First-principles data

Crystal	Space group	Case	expt.	Functional	Remark	Result
LuWN3	P21/m	-	-	DFT-LDA	-	ΔEf -1.29 eV/atom
Ti2Nb5	R-3m	-	-	BEEF-vdW	-	average DOS within approximately ±0.2 eV of the Fermi level 1.597 states/eV per atom
SrCaI3Br	C2/m	-	-	r²SCAN+D3(BJ)	-	volume 41.5 A^3/atom
In2Ga2AlP5	Imm2	-	-	r²SCAN	-	mean electronic dielectric constant ε∞ 9.061; static refractive index n(0) averaged over directions 3.010
Ba2ZrFeO6	Fm-3m	-	-	HSE	-	volume 13.4 A^3/atom
Mg4AuCu	I422	-	-	r²SCAN	-	volume 18.9 A^3/atom
LiScAlBiO6	R3	-	-	r²SCAN+D3(BJ)	-	mean electronic dielectric constant ε∞ 4.587; static refractive index n(0) averaged over directions 2.142
VS2	R-3m	-	-	rVV10+SOC	not the ground state; doubtful	average DOS within approximately ±0.2 eV of the Fermi level 0.801 states/eV per atom
Lu2Mn3NiSn4	C222	on the lattice of Lu2Mn3NiGe4	-	GGA-PBEsol	without LO-TO splitting	highest optical phonon frequency at Γ 393 cm⁻¹
Y2Fe2CSi2	C2/m	at 4.5 GPa	-	r²SCAN	-	volume 14.8 A^3/atom
ScNbFe4	F-43m	-	-	GGA-PBEsol	-	average DOS within approximately ±0.2 eV of the Fermi level 1.012 states/eV per atom; spin polarization ratio near the Fermi energy -17.10 %; VRH shear modulus G 78.81 GPa; Young's modulus (Voigt–Reuss–Hill average) 206.6 GPa; C11 261.7 GPa; C12 142.4 GPa
V2MoRu	P4/mmm	-	-	GGA-PBEsol	-	ΔEf -0.26 eV/atom
Ga6P4AsSb	P3m1	-	-	GGA-PBEsol	-	lowest optical phonon frequency at Γ (imaginary shown as negative) 35.49 cm⁻¹; directionally averaged lattice thermal conductivity κL at room temperature 18.16 W/m·K; in-plane (⊥ c) lattice thermal conductivity at room temperature 22.87 W/m·K; isotopically pure lattice thermal conductivity κ_pure at room temperature, averaged over x, y and z 18.70 W/m·K
Ga3AlPAs3	R3m	at 4 GPa	-	HSE	-	volume 21.3 A^3/atom
MoPt2	I4/mmm	-	-	optB86b-vdW	-	calculated VBM–CBM gap 0.00 eV
chalcopyrite AgAlS2	-	-	-	r²SCAN	-	ΔEf -0.92 eV/atom
YAgHfS4	Imma	-	-	r²SCAN	-	a 7.558 angstrom; lattice parameter b 7.888 angstrom; cell parameter along the c axis 11.01 angstrom; theoretical density 5.098 g/cm^3; average nearest-neighbor distance ⟨dNN⟩ 2.568 angstrom
Li2BaP2	I4/mmm	-	-	SCAN	-	calculated VBM–CBM gap 0.52 eV
GaAl6N3As4	R3m	-	-	r²SCAN	-	ΔEf -0.48 eV/atom
SrY2O4	Cmcm	-	SrY2O4 (Pnma): band gap = 6.1 eV (vacuum-ultraviolet reflectance)	HSE	-	calculated VBM–CBM gap 4.70 eV
Cs2PbCl2At2	I4/mmm	-2% uniaxial strain along [110]	-	r²SCAN	-	E(ε) − E(0) 1.367 meV atom⁻¹; uniaxial stress (+ tensile, − compressive) -0.487 GPa
Mg2CdZnO4	P-4m2	-	-	vdW-DF3-opt2	-	CBM effective mass 0.24 m₀
Nb6RhPt	Pm-3	-	-	GGA-PBEsol	-	average DOS within approximately ±0.4 eV of the Fermi level 0.988 states/eV per atom; VRH shear modulus G 89.64 GPa; Young's modulus (Voigt–Reuss–Hill average) 237.1 GPa; maximum zone-centre vibrational frequency of the computational cell 273.0 cm⁻¹; ΔH_mix relative to Nb3Pt (Pm-3n) and Nb3Rh (Pm-3n) -2.099 meV atom⁻¹; Hill-averaged Poisson ratio 0.322
Y2AgSn	Fm-3m	-	-	r²SCAN-L	-	ΔEf -0.52 eV/atom
CuCd2GaSe4	I-4	-	-	PET-MAD-S 1.6 (machine-learned potential)	-	volume 25.1 A^3/atom
Mg4CdZnO6	Pm	-	-	mBEEF	-	ΔH_mix relative to Mg5ZnO6 (P-4m2) and Cd5ZnO6 (P-4m2) 15.59 meV atom⁻¹
MgLa2	Cmcm	-	-	HSE	-	calculated VBM–CBM gap 0.00 eV
TaRuNiAl	F-43m	-	-	r²SCAN	doubtful: the average over energy may be far from the value at the Fermi level itself, and can even change the other way	average DOS within approximately ±0.2 eV of the Fermi level 0.768 states/eV per atom
KLaTe2	R3m	-	-	PET-MAD-S 1.6 (machine-learned potential)	-	bulk elastic modulus 25 GPa
BaYCa2Pt	P4/mmm	-	-	r²SCAN-L	-	volume 36.9 A^3/atom
Sr2ScSbO6	C2/m	-	-	GGA-PBEsol	doubtful	directionally averaged hole effective mass (harmonic mean) 1.941 m₀
CaPdAl6	P4/mmm	-2.4% biaxial strain in the (001) plane	-	HSE	without LO-TO splitting	highest optical phonon frequency at Γ 402 cm⁻¹